crystal, symmetry, case, functional, remark, computed band gap [eV], observed
fct FePt, -, +4.5% shear strain between [110] and [001], DFT-LDA, -, 0.00, -
AlOCl, -, sheet, HSEsol, -, 7.45, -
MgAg6Al, P4/mmm, -, r²SCAN, -, 0.00, -
orthorhombic ZnGeN2, Pna21, +1.5% uniaxial strain along [100], HSE, -, 3.23, unstrained ZnGeN2 (Pna21): band gap 3.2 eV
KLaSn2O6, P4/mmm, "+2.4% uniaxial strain along [100], other dimensions held", SCAN, -, 1.86, -
triclinic C24H15PF6O8S8, P-1, -, HISS+SOC, -, 0.21, -
tetragonal Pb2Cu2ZnO2S2, I4/mmm, -, r²SCAN0, -, 2.40, -
AlGa, Cmcm, on the lattice of AlSb, HSE, -, 0.00, -
orthorhombic Ta3Co4Ge2Si2, Immm, on the lattice of Zr3Co4Ge2Si2, HISS, -, 0.00, -
tetragonal Zn2SnSe4, I-42m, -, GGA-PBEsol, -, 0.87, -
Ba3N, Cmme, -, r²SCAN+D3(BJ), -, 0.00, "Ba3N (P63/mcm): band gap 0 eV (metallic, no gap)"
tetragonal YSn3, P4/mmm, on the lattice of NpSn3, DFT-LDA, -, 0.00, -
rhombohedral Sc6WO12, R-3, -1% uniaxial strain along [1-100], HSE, -, 4.73, -
NaLiMnS2, Cm, -, GW (G₀W₀@HSE06), -, 4.33, -
trigonal NaSrRhF6, P312, +0.8% biaxial strain in the (0001) plane, DD-RSH-CAM, "doubtful: the step to a band edge, which was taken from another method's bands, may not hold here", 9.37, -
rhombohedral WCo2Ni2Al5, R3m, -, HSE, -, 0.00, -